Formula & Symmetry & System & Method & Remark & Result & observed \\
\hline
Ni$_{3}$Te$_{2}$ & P2$_{1}$/m & (010) surface plane, 11.5 Å film & PBE & - & surface energy γ 0.74 J m-2 & - \\
CdI2-type rhodium ditelluride & - & P dopant on a Te site, 1 in 18 & LDA & - & mean density of states in a window of roughly ±0.4 eV centred on E$_{F}$ 0.536 states/eV per atom & - \\
Sc2AlBiO6 & R3 & - & PBEsol0 & - & calculated band gap E$_{g}$ 4.71 eV & - \\
CdHgS$_{2}$ & P$\bar{4}$m2 & - & PET-OMAD-S (machine-learned potential) & - & θ$_{D}$ from the mean sound velocity 182.4 K & - \\
Bi$_{2}$Li$_{3}$Y & P$\bar{3}$m1 & neutral Y vacancy, 36-atom cell, from the pure elements & SCAN & doubtful: it includes the strain energy of another functional's geometry & E$_{f}$ 3.97 eV & - \\
Na2LiTlTe3 & P4/mmm & - & PBEsol & doubtful & mean density of states in a window of roughly ±0.4 eV centred on E$_{F}$ 0.440 states/eV per atom & - \\
body-centered cubic lithium & - & neutral Li self-interstitial, 32-atom cell & r²SCAN & - & mean density of states in a window of roughly ±0.4 eV centred on E$_{F}$ 0.433 states/eV per atom & - \\
3R-molybdenum diselenide & - & ultrathin sheet, 2 layers & HSE06@PBE & doubtful & electron affinity χ 3.61 eV & - \\
titanium dioxide(B) & C2/m & (001) surface plane, 6.3 Å film & PBEsol & - & ionization energy 6.93 eV & TiO2 (P42/mnm): ionisation energy = 7.36 eV (single crystal, (001) face, photoelectron spectroscopy) \\
GeSi$_{2}$ & P3m1 & neutral Si vacancy (site 8 of 8), 48-atom cell, Ge-rich & vdW-DF-C09 & doubtful: it includes the strain energy of another functional's geometry & E$_{f}$ 1.76 eV & - \\
Ge5Sn & P3m1 & neutral Ge vacancy (site 4 of 5), 24-atom cell, Sn-rich & MACE-MPA-0 (machine-learned potential) & - & E$_{f}$ 1.79 eV & - \\
AlCdInO$_{4}$ & Imma & P dopant on an O site (next to 1 Al, 1 Cd and 2 In), 1 in 16 & PW91 & doubtful: it includes the strain energy of another functional's geometry & substitutional energy 5.94 eV & - \\
cesium silver indium chloride double perovskite & - & - & PBEsol & - & v$_{L}$ (polycrystal) 3.440 km/s; speed of sound (shear waves, polycrystal) 1.716 km/s; θ$_{D}$ from the mean sound velocity 189.0 K & - \\
HfO$_{8}$SiSn$_{2}$ & Pmmm & - & HSE06 & - & calculated band gap E$_{g}$ 3.39 eV & - \\
AlGaO$_{3}$ & R32 & - & mBJ & - & calculated largest gap near E$_{F}$ 5.683 eV; calculated E$_{gap}$ (HOMO-LUMO) 5.683 eV & AlGaO3 (alloy, R-3c): band gap = 6.45 eV (film, XPS energy-loss onset) \\
titanium nitride (TiN) & P6$_{3}$/mmc & neutral Ti vacancy, 48-atom cell, N-rich & LDA & doubtful: it includes the strain energy of another functional's geometry & E$_{f}$ 0.95 eV & - \\
Fe2PtPd & Pmmm & (110) surface, 6.5 Å film & PBE & - & total magnetic moment per atom 1.71 Bohr magnetons per atom & - \\
CN$_{4}$Nb$_{4}$Ti & C2/m & neutral Nb vacancy (next to 2 C and 4 N), 30-atom cell, from the pure elements & SCAN & doubtful: it includes the strain energy of another functional's geometry & E$_{f}$ 1.08 eV & - \\
CHfNTa & R3m & (11$\bar{2}$0) surface plane, 9.5 Å film & rev-vdW-DF2 & - & workfunction 3.80 eV & - \\
C15 Rh$_{2}$Y & - & La dopant on an Y site, 25% La & PBEsol & - & mean density of states in a window of roughly ±0.4 eV centred on E$_{F}$ 0.689 states/eV per atom & - \\
4H-tin disulfide & P6$_{3}$mc & ultrathin sheet, 2 layers & HSE06@PBE & - & electron affinity χ 5.05 eV & SnS2 (P-3m1): electron affinity = 4.16 eV (single crystal, 300 K, slight surface contamination, possible band bending, XPS and IPES) \\
CaMnSi & P4/nmm & Fe dopant on a Mn site, 12.5% Fe & PBE & - & unit cell dimension a 3.925 Å; lattice constant c 7.723 Å; average nearest-neighbor distance at the 4-coordinate dopant site 2.371 Å; relative change in mean atomic volume -0.938 % & - \\
Cd$_{2}$Se$_{3}$TeZn$_{2}$ & P3m1 & neutral Cd vacancy (next to 4 Se), 32-atom cell, from the pure elements & PBE & doubtful: it includes the strain energy of another functional's geometry & E$_{f}$ 2.42 eV & - \\
palladium silicide (Pd$_{2}$Si) & P$\bar{6}$2m & (10$\bar{1}$0) surface plane, 11.2 Å film & revPBE & - & mean density of states in a window of roughly ±0.2 eV centred on E$_{F}$ 0.259 states/eV per atom & - \\
NiSi$_{4}$Ti & R$\bar{3}$m & (11$\bar{2}$0) surface plane, 7.3 Å film & PBEsol & - & surface energy γ 1.64 J m-2 & - \\
α-SnS & Pnma & (010) surface, 4.0 Å film & optB86b-vdW & - & ionization energy 5.20 eV & SnS (Pnma): ionisation energy = 4.71 eV (single crystal, 300 K, XPS) \\
CoAgIr & Imm2 & (100) surface, 6.7 Å film & PET-OMat-S (machine-learned potential) & - & surface energy γ 1.90 J m-2 & - \\
HgMg4ZnS4Se2 & Cm & - & PBE & - & average volume per atom 24.4 A^3/atom & - \\
GeSi2N4 & P21/m & neutral N vacancy (site 2 of 4), 28-atom cell & PBE & doubtful & M$_{tot}$ per cell 0.498 μ_B; largest atomic spin magnetic moment 0.072 μ_B & - \\
Ge$_{4}$HfNi$_{4}$Pd$_{2}$V & I4mm & - & SevenNet-l3i5 (machine-learned potential) & - & bulk modulus K 163 GPa & - \\
LiAgCo2O4 & C2/m & (010) surface, 7.1 Å film & PBEsol & - & workfunction 4.28 eV & - \\
Co2FeAl & Fm-3m & - & PBEsol & - & mean density of states in a window of roughly ±0.4 eV centred on E$_{F}$ 0.448 states/eV per atom; largest atomic spin magnetic moment 2.694 μ_B & CoFe0.5Al0.5 (Pm-3m): ordered moment = 2.68 μB (film, 10 nm, for Fe, 300 K, XMCD sum rules) \\